Calculated properties

| Crystal | Symmetry | Case | Method | Remark | Theoretical smallest direct gap [eV] | lab value |
|---|---|---|---|---|---|---|
| zircon-type LuVO4 | - | uniaxially strained by +2.4% along [001], zero transverse strain | DFT-r2SCAN | - | 3.249 | unstrained LuVO4 (I41/amd): band gap 3.76 eV (optical absorption) |
| Li2Al2SSe3 | C2 | - | DFT (LDA) | - | 2.877 | - |
| Mg3Sb2 | P-3m1 | +0.5% axial strain in the [0001] direction | DFT (LDA) | doubtful: the gap is so narrow that the bands may be crossed or inverted | 1.094 | - |
| ordered In0.25Al0.75N | R3m | (0001) plane strained biaxially by +2.4% | DD-r²SCANH | - | 3.068 | - |
| rhombohedral GeTe | - | - | DFT-r2SCAN | - | 0.860 | - |
| Zr2SiGeO8 | I-4m2 | +2% biaxial strain in the (110) plane | GW (G0W0@HSE06) | - | 7.424 | - |
| RbClF6 | R-3m | - | DFT-PBEsol | - | 3.468 | - |
| MgNaAgSnS4 | I-4 | +2.4% axial strain in the [001] direction | DD-RSH-CAM | - | 3.361 | - |